Computed values

Mg7Se6Te [R3m] was studied in r2SCAN, where its volume equals 27.2 Å³/atom. Within PBEsol, magnesium molybdate [I41/a] is found to have a density of 4.724 g/cm³, a mean distance to the nearest neighbour of 1.858 Å, a lattice constant a of 4.932 Å, a lattice constant c of 10.65 Å and a mean distance from the Mg site to its 8 nearest neighbours of 2.248 Å. Within PBEsol, Ti4B3C [Pm-3m] is found to have a Poisson's ratio (Hill average) of 0.263, a longitudinal speed of sound in a polycrystal of 8.887 km/s, a transverse speed of sound in a polycrystal of 5.043 km/s and an elastic Debye temperature of 752.7 K. chalcopyrite zinc germanium diarsenide (+2.4% uniaxial strain parallel to [100]) was studied in MACE-MPA-0 (machine-learned potential), where its volume equals 23.6 Å³/atom. In the lab, unstrained ZnGeAs2 (I-42d) shows a volume of 22.40 Å³/atom (diffraction).